Calculated properties

Within r2SCAN, PtSi [C2/m] is found to have a density of states within about 0.2 eV of the Fermi level of 0.273 states/eV per atom, a shear modulus (Hill average) of 37.00 GPa, a Young's modulus (Hill average) of 103.5 GPa, a Poisson's ratio (Hill average) of 0.398, a longitudinal speed of sound in a polycrystal of 4.312 km/s and a transverse speed of sound in a polycrystal of 1.774 km/s. PbSi5 [Fmm2] (-3% uniaxial strain along [100]) was studied in HSE06, where its density of states within about 0.4 eV of the Fermi level equals 0.096 states/eV per atom. Within PBEsol, monoclinic Sn2GeS3 [C2/c, #15] is found to have a volume of 22.1 Å³/atom. manganese aluminium boride MAB phase (-1.2% biaxial strain in the (001) plane) was studied in r2SCAN, where its computed band gap equals 0.00 eV. In the lab, unstrained Mn2AlB2 (Cmmm) shows a band gap of 0 eV (metallic, no gap). Within PBEsol, orthorhombic Au2U [Cmmm, #65] (+1% biaxial strain in the (001) plane) is found to have a lattice constant a of 4.855 Å, a lattice constant b of 8.392 Å, a lattice constant c of 2.902 Å, a density of 17.75 g/cm³, a mean distance to the nearest neighbour of 2.832 Å and a shortest distance from Au to its first shell of neighbours of 2.797 Å. Within HSEsol, hexagonal CuLa [P6_3/mmc, #194] is found to have a volume of 25.2 Å³/atom. Within PBEsol, rhombohedral YMg2SbO6 [R3, #146] is found to have a shear modulus (Hill average) of 78.71 GPa, a Young's modulus (Hill average) of 200.1 GPa, an elastic constant C11 of 264.6 GPa, an elastic constant C12 of 112.6 GPa and an elastic constant C13 of 86.25 GPa. rhombohedral AuPtRh2Mg4 [R-3m, #166] (+0.5% biaxial strain in the (0001) plane) was studied in PET-OMAD-S (machine-learned potential), where its volume equals 15.3 Å³/atom. tetragonal SnCuMn2S4 [I-42m, #121] was studied in MACE-MPA-0 (machine-learned potential), where its shear modulus (Hill average) equals 10.19 GPa, its Young's modulus (Hill average) equals 28.55 GPa, its Poisson's ratio (Hill average) equals 0.401, its longitudinal speed of sound in a polycrystal equals 3.961 km/s, its transverse speed of sound in a polycrystal equals 1.609 km/s and its elastic Debye temperature equals 193.1 K. monoclinic Au6MnTi [C2/m, #12] was studied in BEEF-vdW, where its formation energy equals -0.15 eV/atom. Within LDA, an isolated sheet of ReWSeS3 is found to have a density of states within about 0.2 eV of the Fermi level of 0.509 states/eV per atom. Within MS1, orthorhombic IrAsO2F6 [Cmmm, #65] (remark: doubtful: it includes the strain energy of another functional's geometry) is found to have a formation energy of -1.09 eV/atom. Within PBEsol+SOC, tetragonal NiPt2Zr [I4/mmm, #139] is found to have a computed band gap of 0.00 eV. tetragonal indium monobismuthide [P4/nmm, #129] (+2.4% biaxial strain in the (110) plane, other dimensions held) was studied in r2SCAN, where its mean distance to the nearest neighbour equals 3.103 Å, its shortest distance from Bi to its first shell of neighbours equals 3.103 Å and its longest distance from Bi to its first shell of neighbours equals 3.103 Å. RuAu2O5 [I4mm] was studied in r²SCAN-L, where its density of states within about 0.2 eV of the Fermi level equals 0.248 states/eV per atom. Within r2SCAN, rhombohedral Cd4HgSSe4 [R3m, #160] (on the lattice of HgZn4SSe4) is found to have a mean electron effective mass of 0.09 m_e. Ga4Al3P2As5 [Imm2] was studied in vdW-DF2 (remark: doubtful: it includes the strain energy of another functional's geometry), where its formation energy equals -0.47 eV/atom. monoclinic PtZnLu2O6 [C2/m, #12] was studied in HSE06, where its density equals 9.960 g/cm³, its mean distance to the nearest neighbour equals 2.040 Å, its lattice constant a equals 9.739 Å, its lattice constant b equals 5.394 Å, its lattice constant c equals 5.337 Å and its β of the conventional cell equals 122.8 °. Within SevenNet-0 (machine-learned potential), tetragonal perovskite strontium tin oxide is found to have a formation energy of -2.25 eV/atom. cubic AlMnLa2Se6 [Fm-3m, #225] was studied in AM05, where its density of states within about 0.2 eV of the Fermi level equals 0.209 states/eV per atom, its spin polarisation near the Fermi level equals 75.76 % and its largest spin moment on one atom equals 3.507 μB. monoclinic V4ZrHf [Cm, #8] (on the lattice of ZrTaV4) was studied in HSE06, where its computed band gap equals 0.00 eV. Within HSE06, tetragonal Sn2Li2Y [P4/nmm, #129] is found to have a formation energy of -0.50 eV/atom. tetragonal InAu2Gd2 [P4/mbm, #127] was studied in PBEsol (remark: without LO-TO splitting), where its highest zone-center phonon frequency equals 141 cm-1. monoclinic MnCoY2CSi2 [Cm, #8] (-3% uniaxial strain along [001]) was studied in OFR2, where its density of states within about 0.2 eV of the Fermi level equals 0.401 states/eV per atom.